First-principles data

* TiCu2Zn (space group Fm-3m): DFT (r2SCAN) calculated band gap 0.00 eV
* Ti2SiGe3 (space group Amm2): hybrid DFT (HSE06) N(E) within ~0.2 eV of E_F 0.644 states/eV per atom
* Ba2SnS3 (space group C2/c): DFT (r2SCAN) average electronic part of the relative permittivity 5.920, long-wavelength index of refraction (isotropic average) 2.433
* Ti2V3Fe (space group R-3m): PET-OMat-S (machine-learned potential) mean atomic volume 14.3 Å³ per atom
* RbNaS (space group P-6m2): DFT (PBEsol) calculated smallest valence-to-conduction band gap at the same k-point 1.814 eV
* Ta2V2C3 (space group R3m), on the lattice of Ta2Nb2C3: optPBE-vdW N(E) within ~0.2 eV of E_F 0.607 states/eV per atom
* MnAu2Ga (space group Fm-3m): hybrid DFT (HSE06) magnetic moment per atom 1.11 μB per atom
* RbAuSe (space group Cmcm): DFT (LDA) mean atomic volume 29.6 Å³ per atom; vs expt.: volume = 31.76 Å³/atom (diffraction)
* Zr2Ti3VC6 (space group P4/mmm): PET-MAD-S 1.6 (machine-learned potential) bulk modulus B_0 226 GPa
* ramsdellite TiO2 (space group Pnma), +1.2% biaxial strain in the (100) plane: r2SCAN+D3(BJ) average electronic part of the relative permittivity 5.714, long-wavelength index of refraction (isotropic average) 2.390; vs expt.: unstrained TiO2 (anatase, I41/amd): refractive index = 2.45; unstrained TiO2 (rutile, P42/mnm): electronic permittivity = 7.37 (weighted mean over directions)
* TiSnS4 (space group P-3m1), +2.25% biaxial strain in the (0001) plane: r2SCAN+D3(BJ) unit-cell parameter a 3.624 angstrom, lattice constant c 11.46 angstrom, mass density 3.755 g/cm^3, mean nearest-neighbor separation 2.515 angstrom, shortest bond length from S to its first coordination sphere 2.470 angstrom, longest S–X distance (X = first-shell neighbor) 2.559 angstrom
* CsCuO (space group Cmcm): DFT (PBEsol) min. optical phonon freq. at Γ (imag. as negative) 36.39 cm⁻¹, average lattice thermal conductivity at 300 K 1.269 W/mK, lattice thermal conductivity (κ_xx + κ_yy + κ_zz)/3 at 300 K with one isotope per element 1.282 W/mK
* ordered ZrTa0.5Nb0.5Ge (space group Immm): DFT (r2SCAN) (remark: without LO-TO splitting) highest optical phonon frequency at Γ 271 cm⁻¹
* Ga7PSb6 (space group I-4m2): SevenNet-0 (machine-learned potential) polycrystalline shear modulus in the Voigt-Reuss-Hill approximation 17.37 GPa, E_VRH 46.04 GPa, c11 67.80 GPa, c12 28.34 GPa, c13 34.87 GPa, c33 63.89 GPa
* Ir2PdMg3 (space group Cmmm): DFT (PBEsol) bulk modulus B_0 139 GPa
* ZrMoC2 (space group P6_3/mmc): DFT (r2SCAN) mass density 7.675 g/cm^3, mean nearest-neighbor separation 2.231 angstrom, unit-cell parameter a 3.151 angstrom, lattice constant c 10.63 angstrom, Zr-site bond length averaged over the 6 nearest neighbours 2.299 angstrom